Within DFT-r2SCAN, triclinic Y$_{2}$(SeO$_{3}$)$_{3}$ (P-1, #2) is found to have a ΔE$_{hull}$ of 0.0 meV per atom, a cohesive energy of the solid of 5.00 eV/atom and a mass per unit volume of 4.33 g/cm3.

monoclinic Sn$_{2}$VF$_{6}$ (C2/m, #12) was studied in r2SCAN+U+rVV10, where its F 2p electron count per atom (filled states) equals 5.6 and its VBM-referenced center of mass of the occupied F 2p partial DOS equals -6.30 eV.

Within DFT-r2SCAN, hexagonal TiPtAl (P6$_{3}$/mmc, #194) (remark: metallic, and in good metals electrons carry most of the heat) is found to have a bulk modulus divided by modulus of rigidity of 3.01, a compressional wave velocity of 5.00 km s⁻¹, a shear wave velocity of 2.40 km s⁻¹, an average sound velocity of 2.70 km s⁻¹, a Debye temperature of 324 K and a minimum phonon thermal conductivity of 0.88 W m⁻¹ K⁻¹.

Within r2SCAN+U, orthorhombic CaNi$_{2}$O$_{3}$(O$_{2}$) (Pmmn, #59) is found to have an elastic stiffness constant C$_{44}$ of 15.4 GPa, an elastic stiffness constant C$_{55}$ of 25.9 GPa and an elastic stiffness constant C$_{66}$ of 58.9 GPa.

Within DFT-r2SCAN, monoclinic LaPdGe$_{3}$ (P2/m, #10) is found to have a Ge 4s electron count per atom (filled states) of 1.4, a centre of gravity of the occupied Ge 4s states with respect to the Fermi energy of -8.65 eV, a Ge 4p electron count per atom (filled states) of 2.7 and a centre of gravity of the occupied Ge 4p states with respect to the Fermi energy of -3.13 eV.

Within DFT-HSE06, PdSiS (Pca21) is found to have a calculated bandgap energy of 0.85 eV.

rhombohedral Zn$_{3}$Ga$_{3}$Al (R-3, #148) was studied in DFT-r2SCAN, where its Zn 3d projected DOS at the Fermi level (states/eV per Zn atom) equals 0.012, its Ga 4s projected DOS at the Fermi level (states/eV per Ga atom) equals 0.13, its Ga 4p projected DOS at the Fermi level (states/eV per Ga atom) equals 0.27 and its Al 3p projected DOS at the Fermi level (states/eV per Al atom) equals 0.28.

cubic SrB$_{6}$ (Pm-3m, #221) was studied in DFT-r2SCAN, where its calculated bandgap energy equals 0.00 eV. Experimentally, SrB6 (Pm-3m) has a band gap of 1.15 eV (cubic hexaboride, single crystal, ARPES).

Within r2SCAN+rVV10, CaS2O3·6H2O (P-1) is found to have an elastic stiffness constant C$_{44}$ of 18.9 GPa, an elastic stiffness constant C$_{55}$ of 12.5 GPa, an elastic stiffness constant C$_{66}$ of 17.3 GPa, an elastic stiffness constant C$_{14}$ of 2.5 GPa, an elastic stiffness constant C$_{15}$ of 0.2 GPa and an elastic stiffness constant C$_{16}$ of 3.0 GPa.

Within DFT-r2SCAN, hexagonal La$_{3}$HfP$_{5}$ (P6$_{3}$/mcm, #193) is found to have a DOS at the Fermi level (SOC included) of 0.24 per eV per atom and a cohesive energy E$_{c}$ including the spin-orbit interaction of 5.29 eV/atom.

Within r2SCAN+rVV10 shifted to the HSE06 gap, monoclinic CeBr$_{8}$ (C2/c, #15) is found to have a calculated absorption onset relative to the band gap of 0.36 eV, a direct optical absorption onset E$_{onset}$ at 10 μm⁻¹ of 2.70 eV, a coefficient of direct absorption for 589 nm light of 2.4 per μm and an ideal PCE at 0.5 μm absorber thickness (direct transitions only) of 22.5 %.

hexagonal SnTa$_{3}$Se$_{6}$ (P6$_{3}$/mcm, #193) was studied in DFT-r2SCAN, where its Re(ε) at 633 nm equals 10 and its imaginary part of the dielectric constant at a wavelength of 633 nm equals 9.1.

Pd6Zn2As (P42/mnm) was studied in DFT-r2SCAN, where its As 4p electron count per atom (filled states) equals 3.4 and its centre of gravity of the occupied As 4p states with respect to the Fermi energy equals -5.38 eV.

AlCrS3 (Cmc21) was studied in r2SCAN+rVV10, where its m$_{e}$* along c equals 0.78 m₀, its electron effective mass m$_{e}$* along the b direction equals 1.7 m₀ and its m$_{e}$*[100] equals 1.8 m₀.

monoclinic C$_{12}$H$_{8}$Cl$_{2}$N$_{4}$Pd (P2$_{1}$/c, #14) was studied in r2SCAN+rVV10, where its average Bader volume per Pd atom equals 17.1 Å^3, its average Bader volume per C atom equals 10.2 Å^3, its average Bader volume per N atom equals 17.6 Å^3, its average Bader volume per H atom equals 5.6 Å^3 and its average Bader volume per Cl atom equals 28.9 Å^3.

orthorhombic La$_{6}$Ni$_{2}$Pd (Immm, #71) was studied in DFT-r2SCAN, where its average Bader volume per La atom equals 28.5 Å^3, its average Bader volume per Ni atom equals 22.8 Å^3 and its average Bader volume per Pd atom equals 35.6 Å^3.

Within DFT-r2SCAN, monoclinic Zr$_{3}$Ni$_{7}$P$_{4}$ (C2/m, #12) is found to have a CIELAB lightness L* of 76, a redness (a*) of 1, a b* coordinate in CIELAB colour space of 3 and a C* (CIELAB color) of 3.

Within DFT-HSE06, AgPdGaF6 (P42nm) is found to have a calculated direct gap E$_{g}$^dir of 2.65 eV.

tetragonal SrAg$_{5}$In (I-4m2, #119) was studied in DFT-r2SCAN, where its CIELAB lightness L* equals 88, its redness (a*) equals 0.00, its b* coordinate in CIELAB colour space equals 8 and its C* (CIELAB color) equals 8.

Sr2Cu4GaGe3 (P-4m2) was studied in DFT-r2SCAN, where its Ge 4s electron count per atom (filled states) equals 1.6, its centre of gravity of the occupied Ge 4s states with respect to the Fermi energy equals -8.51 eV, its Ge 4p electron count per atom (filled states) equals 3.5 and its centre of gravity of the occupied Ge 4p states with respect to the Fermi energy equals -2.68 eV.

K2PbCuCl6 (P21/c) was studied in r2SCAN+U+rVV10, where its first-neighbor distance r(Cu–Cl) equals 2.28 Å, its first-neighbor distance r(Pb–Cl) equals 2.82 Å and its first-neighbor distance r(K–Cl) equals 3.10 Å.

Within DFT-r2SCAN, NbFe4Ga (F-43m) is found to have a spontaneous magnetization of 1.16 T and a DOS spin polarization at E$_{F}$ of 23 %.

Within r2SCAN+rVV10, tetragonal Sr$_{2}$Pt$_{4}$InBi$_{3}$ (P-4m2, #115) is found to have a Re(ε) at 633 nm of -4.8 and an imaginary part of the dielectric constant at a wavelength of 633 nm of 16.

orthorhombic Rb$_{2}$F$_{3}$ (Cmc2$_{1}$, #36) was studied in DFT-r2SCAN, where its shortest F–F bond length equals 2.02 Å and its first-neighbor distance r(Rb–F) equals 2.77 Å.